DFT results

Q: What does DFT (r2SCAN) give for HfCrIn5 (space group P4/mmm)?
A: The elastic shear modulus is 26.7 GPa, the Young's modulus is 71.2 GPa, the Poisson ratio (ν) is 0.33, the crystal density is 8.56 g/cm³, the bulk modulus −V(∂P/∂V) is 69.6 GPa and the universal elastic anisotropy (AU) is 1.0.

Task: estimate the DFT (r2SCAN) result for Sr3IrO6 (space group P21/c).
Answer: Ir spin moment magnitude (with SOC) 1.13 Bohr magnetons and O spin moment magnitude (with SOC) 0.15 Bohr magnetons

Task: estimate the DFT (r2SCAN) result for LaPt2CuGa2 (space group Cmmm).
Answer: mean net atomic charge of La from Bader analysis 1.63 e, mean net atomic charge of Pt from Bader analysis -1.11 e, mean net atomic charge of Cu from Bader analysis -0.11 e and mean net atomic charge of Ga from Bader analysis 0.35 e

Task: estimate the DFT (r2SCAN) result for Cu4Ag3 (space group I4/mmm).
Answer: n(Cu 3d) per atom summed over filled states 9.8, centroid of the occupied Cu 3d PDOS (EF = 0) -2.87 eV, n(Ag 4d) per atom summed over filled states 9.9 and centroid of the occupied Ag 4d PDOS (EF = 0) -4.93 eV

Task: estimate the DFT (r2SCAN) result for SrCd2P2 (space group P-3m1).
Answer: Cd–P nearest-neighbor distance 2.64 Å and Sr–P nearest-neighbor distance 3.13 Å

Task: estimate the DFT (r2SCAN) result for Sr3AuGe3 (space group C2/m).
Answer: mean net atomic charge of Sr from Bader analysis 1.36 e, mean net atomic charge of Au from Bader analysis -1.05 e and mean net atomic charge of Ge from Bader analysis -1.01 e

Task: estimate the hybrid DFT (HSE06) result for Li2V(CO3)(PO4) (space group P21).
Answer: computed VBM–CBM gap 3.4 eV

Q: What does DFT (r2SCAN) give for Au3Zn7 (space group C2/m)?
A: The C11 is 166 GPa, the C12 is 98.9 GPa, the C13 is 90.8 GPa, the C22 is 144 GPa, the C23 is 105 GPa and the C33 is 151 GPa.

In experiments on CuF2 (monoclinic distorted rutile, P21/c), the ordered moment is 0.75 μB (for Cu, neutron powder diffraction).
Q: What does hybrid DFT (HSE06) give for CuF2 (space group C2/m)?
A: The largest absolute integrated magnetization in any Cu atomic sphere is 0.83 Bohr magnetons.

Task: estimate the DFT (r2SCAN) result for Sr2Pt4P3 (space group I-4m2).
Answer: n(Pt 5d) per atom summed over filled states 9.0, centroid of the occupied Pt 5d PDOS (EF = 0) -3.54 eV, n(P 3p) per atom summed over filled states 3.8 and centroid of the occupied P 3p PDOS (EF = 0) -4.45 eV

Q: What does r²SCAN+U+rVV10 give for CsNaWBr6 (space group P-31c)?
A: The modulus of the bromine nuclear quadrupole coupling e²Qq/h is 216 MHz and the position of the highest-frequency peak in the bromine NQR spectrum is 109 MHz.

Task: estimate the DFT (r2SCAN) result for Ca4RuO6 (space group R-3c).
Answer: ΔE to next VB (same spin) 0.72 eV